DFT results

## monoclinic Rh3Sn4 [C2/m, monoclinic], (100)-oriented surface, 12.5 Å film
SCAN+rVV10 results
remark: doubtful: it includes the strain energy of another functional's geometry
specific surface energy: 1.74 J/m^2

## rhombohedral Ta3Mo4 [R-3m, rhombohedral], (0001)-oriented surface, 13.0 Å film
GGA-PBEsol results
vacuum work function: 4.03 eV

## Mg2Zn2Al, (100)-oriented slab, about 13 Å thick (on the ordered crystal's own axes), with Pb for the outermost Mg
HSE results
calculated E_gap: 0.00 eV

## tetragonal Fe4Co3Pd [I4/mmm, tetragonal]
PET-OMat-S (machine-learned potential) results
bulk elastic modulus: 173 GPa

## monoclinic FeAsO4 [C2, monoclinic]
r²SCAN results
largest on-site spin moment: 3.893 μB
experimental value: FeAsO4 (P21/c): ordered moment = 4.01 μB (for Fe, 4.2 K, time-of-flight neutron powder diffraction)

## tetragonal YC2, Nb-on-Y substitution (NbY), 1 in 8
LDA results
remark: doubtful: it includes the strain energy of another functional's geometry
substitution energy E_sub: 2.34 eV

## monoclinic In3Ga2P5 [C2, monoclinic], neutral In vacancy (VIn) (site 2 of 2), 30-atom cell, from the pure elements
GGA-PBEsol results
remark: doubtful
E_f: 4.28 eV

## monoclinic Sr4Ni3PdIn4 [Pm, monoclinic]
SevenNet-l3i5 (machine-learned potential) results
heat of formation: -0.35 eV per atom

## monoclinic Cd2HgZnTe4 [Pm, monoclinic], neutral Hg vacancy (VHg), 32-atom cell, from the pure elements
SevenNet-l3i5 (machine-learned potential) results
E_f: 0.74 eV

## Mn5Co2 [C2/c]
MACE-MPA-0 (machine-learned potential) results
remark: without LO-TO splitting
highest optical phonon frequency at Γ: 226 cm^-1

## RbSnBi [P63mc], neutral Rb vacancy, 24-atom cell, from the pure elements
GGA-PBEsol results
E_f: 1.59 eV

## trigonal CaAg2S2 [P-3m1, trigonal], (11-20)-oriented surface, 6.2 Å film
GW (G0W0 from r²SCAN) results
calculated minimum direct band gap: 2.608 eV

## NiSe2O5 [C2/c], neutral O vacancy (site 2 of 3), 32-atom cell, from the pure elements
HSE results
E_f: 2.72 eV

## monoclinic CsPbAs [Cm, monoclinic], Ba-on-Cs substitution (BaCs), 1 in 12
MACE-MPA-0 (machine-learned potential) results
substitution energy E_sub: -0.72 eV

## monoclinic MgAgSe2O6 [C2/m, monoclinic], neutral native O interstitial (O_{i}), 30-atom cell, from the pure elements
r²SCAN+D3(BJ) results
E_f: -0.57 eV

## monoclinic Ta2NbW4 [Cm, monoclinic], neutral W-on-Ta antisite defect (WTa) (14-fold site), 28-atom cell
r²SCAN results
mean outward relaxation of the nearest neighbours around the defect: -0.009 Å
largest host-atom relaxation distance: 0.034 Å

## cubic ScWF6 [Fm-3m, cubic], Nb-on-W substitution (NbW), 1 in 4
r²SCAN results
remark: doubtful: a missing or small moment may come from starting with too little spin, or none
unit cell dimension a: 8.129 Å
average distance from the impurity site to the 6 nearest atoms: 2.025 Å
change in cell volume per atom: 0.326 %

## hexagonal Zr3Pt2AuAl3 [P-62m, hexagonal], (10-10)-oriented surface, 11.8 Å film
HSE12s results
calculated E_gap: 0.00 eV

## monoclinic Y4CTe2 [C2/m, monoclinic]
BEEF-vdW results
remark: doubtful: the average over energy may be far from the value at the Fermi level itself, and can even change the other way
density of states within about 0.2 eV of the Fermi energy: 0.652 states/eV per atom

## tetragonal YOCl, neutral Y vacancy (VY), 24-atom cell
r²SCAN+rVV10 results
net spin magnetization integrated over the cell: 3 μB
largest on-site spin moment: 0.535 μB

## V2OF4 [P-1], neutral O vacancy, 28-atom cell, from the pure elements
GGA-PBEsol results
remark: doubtful: it relaxed to a cell whose proportions differ from the given one's by over 8%
E_f: 5.58 eV

## rhombohedral YNi4ZnSn2 [R-3m, rhombohedral], (11-20)-oriented surface, 6.3 Å film
GAM results
remark: doubtful: it includes the strain energy of another functional's geometry
specific surface energy: 1.24 J/m^2

## monoclinic Pb8S5Se3 [Pm, monoclinic], neutral Pb-on-S antisite defect (PbS) (site 1 of 5), 32-atom cell
r²SCAN results
calculated electronic gap between occupied and empty levels: 0.000 eV

## tetragonal Ce2NiGa10 [I4/mmm, tetragonal]
GGA-PBEsol results
density of states within about 0.4 eV of the Fermi energy: 1.517 states/eV per atom
largest on-site spin moment: 0.606 μB